First-principles data

Pb2SSe (R-3m) by DFT (PBE) → shear modulus (VRH average) 28.49 GPa, E_Hill 71.74 GPa, c11 85.49 GPa, c12 26.36 GPa, c13 37.21 GPa
cadmium chloride (CdCl2) (R-3m, No. 166) by r²SCAN+D3(BJ) (remark: without LO-TO splitting) → highest phonon wavenumber at q = 0 (without LO–TO splitting) 234 cm⁻¹
CuI (P4/nmm), +1% uniaxial strain along [110] by optB88-vdW → cell volume per atom 26.9 Å^3/atom; vs experiment: unstrained CuI (F-43m): volume = 29.08 Å³/atom (diffraction)
hafnium trichloride (HfCl3) (P63/mcm, No. 193), at a pressure of 1.5 GPa by DFT (LDA) → calculated E_g 0.00 eV